{"formula": "Sb2S3", "sg": "Pnma", "expt.": "volume 24.37 Å³/atom (diffraction)", "xc": "SevenNet-l3i5+D3(BJ) (machine-learned potential)", "V/N [Å³/atom]": 23.4}
{"formula": "alpha-quartz silica", "sg": "No. 154", "expt.": "volume 12.58 Å³/atom (diffraction)", "xc": "DFT-PBEsol", "V/N [Å³/atom]": 12.8}
{"formula": "Ga3AlN4", "sg": "Cm", "case": "neutral Ga vacancy (site 2 of 3), 32-atom cell", "xc": "DFT-PBEsol", "largest atomic spin magnetic moment [Bohr magnetons]": 0.514}
{"formula": "Ga3Hf3Ti2", "sg": "No. 193", "case": "neutral Hf-on-Ti antisite defect, supercell size: 32 atoms", "xc": "DFT-r2SCAN", "remark": "doubtful", "total magnetic moment per cell [Bohr magnetons]": 6.355, "largest atomic spin magnetic moment [Bohr magnetons]": 0.582}